DFT results

formula, space group, case, experiment, method, result
Sc2MgSe4 (scandium magnesium selenide), R3m, -, -, r2SCAN+D3(BJ)-ATM, hole conductivity effective mass (directional harmonic mean) 0.441 m₀
Cs2HgIBr3, Immm, -, -, r2SCAN, ΔEf -1.5 eV per atom
zinc-blende MgSe, -, -, -, PBEsol, volume 26 Å³ per atom
β-ZrMo2O8, -, uniaxial strain ε = -1.5% along [001], unstrained ZrMo2O8 (C2/c): volume = 13.00 Å³/atom (diffraction), r2SCAN+rVV10, volume 13 Å³ per atom
Sn2PbSi5 (tin lead silicide), Cmm2, -, -, GFN1-xTB (tight binding), volume 26 Å³ per atom
Zr3VN2, Amm2, -, -, HSE06, calculated electronic band gap 0.0 eV
Ir2In2B (iridium indium boride), Immm, at a pressure of 4.5 GPa, -, r2SCAN, N(E) within ~0.2 eV of EF 0.298 states/eV per atom
Rb2LiScF6 (rubidium lithium scandium fluoride), Fm-3m, -, -, PBEsol, volume 14 Å³ per atom